FrCsH2O2 (space group Cm) was studied in HSE12s (remark: doubtful: it includes the strain energy of another functional's geometry), where its mixing enthalpy with respect to Cmc21 FrHO and Cmc21 CsHO equals 1.287 meV per atom.
Cs₂Rb₂K₄PdPt₃Te₈ (space group #1) was studied in HSE06, where its mass density equals 5.410 g/cm3, its average nearest-neighbor distance equals 3.045 Å, its a equals 9.043 Å, its unit-cell edge length b equals 9.065 Å, its c-axis length equals 9.123 Å and its Pt–neighbour distance averaged over the 4 closest atoms equals 2.651 Å.
Within HSE12s, Ti₂SnN (space group #160) is found to have a theoretical energy band gap of 0.00 eV.
Within r²SCAN, CsCuF₃ (space group #140) is found to have a cell volume per atom of 16.4 Å3/atom.
Within GGA-PBEsol, the (010) facet of KGeF₂Cl (space group #11) (8.8 Å film) is found to have an ionization potential of 5.87 eV.
Within optB86b-vdW, the (100) facet of Ru₂CuAl₃ (space group #129) (10.6 Å film) is found to have a workfunction of 4.97 eV.
Within r²SCAN, the (100) facet of In₄GaN₅ (space group #44) (6.9 Å film) is found to have a theoretical Eg (direct) of 0.970 eV. When Ga0.2In0.8N (alloy, P63mc) is measured, the band gap is 0.98 eV (film, 10 K, photoluminescence).
Within HISS, the (010) surface of Sr2CeIrO6 (space group P21/c) (5.8 Å film) (remark: doubtful: this k-mesh is coarse for a metal) is found to have an ionization potential of 5.32 eV.